KZn13 (Fm-3c): calculated and measured properties

Lattice constant a
- calculated, DFT-PBEsol: 12.11 Å
- experiment: 12.38 Å (diffraction)

Volume
- calculated, DFT-r2SCAN: 16 Å³/atom
- calculated, DFT-PBEsol: 15.86 Å³/atom
- calculated, SevenNet-l3i5 (machine-learned potential): 17.01 Å³/atom
- experiment: 16.94 Å³/atom (diffraction)